First-principles data

## trigonal MgZn$_5$S$_4$Se$_2$ in #156, pressurized to 4 GPa
DFT-r2SCAN results
hole effective mass (harmonic mean over directions): 0.455 mₑ

## rhombohedral ordered AlAs$_{0.4}$Sb$_{0.6}$ in #166
DFT-PBEsol results
near-Fermi-level density of states (DOS, window half-width ≈ 0.2 eV): 0.385 states/eV per atom

## AsFCl₂ in Cm, No. 8, at p = 2 GPa
optB88-vdW results
m$_e$*: 0.76 mₑ

## monoclinic K$_2$Ti$_4$O$_9$ in #12, pressurized to 16 GPa
DFT-HSE06 results
theoretical minimum direct band gap: 5.047 eV
experimental value: K2Ti4O9 (C2/m) at ambient pressure: band gap = 3.54 eV (optical absorption edge)

## SnPt2Se6 in C2/m
PET-MAD-S 1.6+D3(BJ) (machine-learned potential) results
lowest zone-centre optic mode frequency (negative when imaginary): 62.32 cm-1

## Au3Cu4Si in P4/mmm, at 9 GPa
WC results
near-Fermi-level density of states (DOS, window half-width ≈ 0.2 eV): 0.299 states/eV per atom

## Ca2ScAgTe4 in P2/m
TASK results
theoretical E$_{gap}$: 0.84 eV

## monoclinic C$_5$H$_{13}$Cl$_3$N$_2$Cd in #4
SevenNet-0+D3(BJ) (machine-learned potential) results
B$_0$: 15 GPa

## kotulskite (PdTe) in P63/mmc
DFT-r2SCAN results
volume per atom: 21.8 Å³/atom
experimental value: volume = 21.17 Å³/atom (diffraction)

## orthorhombic AgF$_2$ in #64
optB88-vdW results
near-Fermi-level density of states (DOS, window half-width ≈ 0.2 eV): 0.584 states/eV per atom

## CsRbAs2O5 in P1
DFT-r2SCAN results
hole effective mass (harmonic mean over directions): 3.873 mₑ

## trigonal Hf$_3$SnSe$_7$Te in #156
DFT-HSE06 results
remark: doubtful: the average over energy may be far from the value at the Fermi level itself, and can even change the other way
near-Fermi-level density of states (DOS, window half-width ≈ 0.4 eV): 0.094 states/eV per atom

## hexagonal Ti$_6$FeGa$_2$ in #189
DFT-PBEsol results
volume per atom: 15.4 Å³/atom

## rhombohedral Ga$_4$B$_3$As$_7$ in #160, -2% (0001) biaxial strain
DFT-HSE06 results
unit-cell parameter a: 3.663 angstrom
unit cell dimension c: 65.57 angstrom
crystal density: 5.465 g/cc
average nearest-neighbor distance: 2.195 angstrom
distance from arsenic to the closest atom in its first coordination shell: 2.067 angstrom
longest center-to-vertex distance in the As coordination polyhedron: 2.444 angstrom

## USb2 in P4/nmm, +1% uniaxial strain along [100]
DFT-PBEsol results
net spin moment: 0.00 μ_B/atom

## cubic Ba$_2$LaCoO$_6$ in #225
DFT-PBEsol results
volume per atom: 14.5 Å³/atom

## tetragonal CuCo$_3$Al$_2$ in #123
DFT-PBEsol results
net spin moment: 0.17 μ_B/atom

## cubic PbTi$_2$GeO$_6$ in #225, pressurized to 8 GPa
LAK results
remark: doubtful
m$_e$*: 0.72 mₑ

## tetragonal K$_5$PtAgO$_2$ in #123
DFT-r2SCAN results
B$_0$: 24 GPa

## trigonal Ag$_3$HfRh$_8$ in #156
PET-MAD-S 1.6 (machine-learned potential) results
formation enthalpy: -0.03 eV per atom

## 3R-TaS$_2$, +0.5% uniaxial strain parallel to [1$\bar{1}$00]
r2SCAN+D3(BJ) results
unit-cell parameter a: 3.332 angstrom
unit cell dimension c: 18.30 angstrom
crystal density: 6.961 g/cc
average nearest-neighbor distance: 2.466 angstrom
distance from sulfur to the closest atom in its first coordination shell: 2.465 angstrom
longest center-to-vertex distance in the S coordination polyhedron: 2.473 angstrom
experimental value: unstrained TaS2 (3-layer polytype, R3m): a = 3.32, c = 17.94 Å (powder X-ray diffraction); unstrained TaS2 (hexagonal, P63/mmc): density = 6.86 g/cm³

## trigonal Ti$_3$Co$_2$Cu in #164
DFT (LDA) results
remark: doubtful: it includes the strain energy of another functional's geometry
formation enthalpy: -0.26 eV per atom

## trigonal RbCrSe$_2$O$_8$ in #147
DFT-r2SCAN results
formation enthalpy: -1.33 eV per atom

## C2N2Se3 in Pnma
rVV10 results
volume per atom: 21.1 Å³/atom
experimental value: volume = 21.32 Å³/atom (125 K, diffraction)

## rhombohedral As$_2$O$_3$ in #160, -1% uniaxial strain parallel to [1$\bar{1}$00]
DFT (LDA) results
remark: doubtful: it relaxed to a cell whose proportions differ from the given one's by over 8%
hole effective mass (harmonic mean over directions): 0.658 mₑ
strain energy per atom: 0.655 meV per atom
uniaxial stress (tension positive): -1.281 GPa

## orthorhombic CTe$_2$ in #64, pressurized to 6 GPa
DFT (LDA) results
volume per atom: 20.4 Å³/atom

## stannite Cu$_2$CdGeTe$_4$
DFT-r2SCAN results
volume per atom: 28.7 Å³/atom

## MgAgP in P4/nmm
HSE12 results
single-crystal elastic constant C13: 65.48 GPa
single-crystal elastic constant C33: 137.1 GPa
single-crystal elastic constant C44: 43.00 GPa
Poisson's ratio (Voigt–Reuss–Hill average): 0.300
aggregate compressional wave velocity V$_P$: 5.173 km/s
v$_t$ (polycrystal): 2.766 km/s

## monoclinic PNO$_2$F$_6$ in #12
rev-vdW-DF2 results
remark: doubtful
hole effective mass (harmonic mean over directions): 9.174 mₑ

## orthorhombic Cs$_2$PtTe$_2$ in #71
DFT-HSE06 results
theoretical minimum direct band gap: 2.352 eV

## cubic K$_2$NaNF$_6$ in #225
r2SCAN+D3(BJ) results
volume per atom: 12.8 Å³/atom

## tetragonal Ir$_2$CoNiAl$_4$ in #123
OFR2 results
formation enthalpy: -0.78 eV per atom